Within HSE06, K$_{2}$SrO$_{4}$ (P$\bar{4}$m2) is found to have a theoretical energy band gap of 3.40 eV.
KLiPt (P63/mmc) was studied in r2SCAN, where its theoretical energy band gap equals 0.65 eV.
Within HSE06, Cs2BiCuCl6 (R-3m) is found to have a theoretical energy band gap of 2.52 eV.
Experiment gives RbGeBr3 (perovskite) a band gap of 2.74 eV. RbGeBr$_{3}$ (Pna2$_{1}$) was studied in HSE06, where its theoretical energy band gap equals 2.52 eV.
the sodium zinc aluminum antimonide NaZnAlSb$_{2}$ (I$\bar{4}$m2) was studied in HSEsol, where its theoretical energy band gap equals 0.09 eV.
the tantalum fluoride TaF$_{5}$ (I4/m) was studied in r2SCAN+U, where its theoretical energy band gap equals 5.72 eV.
Ba2TiReO6 (P4/mmm) was studied in r2SCANh, where its theoretical energy band gap equals 2.13 eV.
Within r2SCAN+U, the strontium cobalt rhodium oxide Sr$_{2}$CoRhO$_{6}$ (C2/m) is found to have a theoretical energy band gap of 0.00 eV.
YMg$_{2}$Rh$_{5}$Bi$_{2}$ intermetallic (R$\bar{3}$m) was studied in r2SCAN, where its theoretical energy band gap equals 0.00 eV.
the vanadium iridium beryllium germanide V$_{6}$Ir$_{6}$Be$_{2}$Ge$_{5}$ (P3m1) (non-spin-polarized) was studied in r2SCAN, where its theoretical energy band gap equals 0.38 eV.
antifluorite Rb$_{2}$O was studied in GW (G0W0@r2SCAN), where its theoretical energy band gap equals 3.09 eV.
As measured, Ba2BiTaO6 (R-3) has a band gap of 3.2 eV (film, 40 nm, optical absorption). Within HSE06, Ba2BiTaO6 (R-3) is found to have a theoretical energy band gap of 3.62 eV.